Q: What does PET-MAD-S 1.6 (machine-learned potential) give for Ge1 Sb4 Sn1 Te8 (#8) (uniaxial strain ε = -1% along [001])?
A: The V/N is 33.9 Å3/atom.

Experiment gives Cs2PtCl6 (Fm-3m) an optical gap of 2.16 eV (powder).
Q: What does HSEsol give for caesium hexachloroplatinate (#225)?
A: The computed direct gap E_g,dir is 3.430 eV.

Q: What does BLYP give for NbMo (Cmmm)?
A: The lowest zone-center optical phonon frequency (negative if imaginary) is 170.1 cm⁻¹.

Q: What does DFT-PBEsol give for Li2InPb (Fm-3m) (remark: doubtful)?
A: The electronic density of states near the Fermi level (within about 0.2 eV) is 0.358 states/eV per atom and the ⟨v_F⟩ is 10.85 10⁵ m/s.